Simulation summary

formula	symmetry	system	theory	result	experimental value
CeCoAl4	Pmma	-	PBEsol	V/N 17.0 A^3/atom	-
L12 GaPt3(221) slab	-	-	r2SCAN	surface energy γ 1.73 J/m²	-
LN-type SnZnO3	-	-	r2SCAN	calculated E_gap 2.00 eV	band gap 3.4 eV
Th3Ni3Sn4	I-43d	-	r2SCAN	ΔHf -0.64 eV/atom	-
wolframite-type NbScO4(010) slab	-	-	r²SCAN+rVV10	electron affinity χ from a semilocal functional 3.37 eV; IE (semilocal DFT) 7.36 eV	-
H-type La2Si2O7	-	-	SCAN	V/N 13.1 A^3/atom	volume 13.17 Å³/atom (diffraction)
Bi2FeHo6	P-62m, No. 189	-	r²SCAN+rVV10	elastic shear modulus 37 GPa; elastic modulus 93 GPa	-
CsGaS2-mC16	C2/c	(110) surface	r²SCAN+rVV10	surface energy γ 0.21 J/m²	-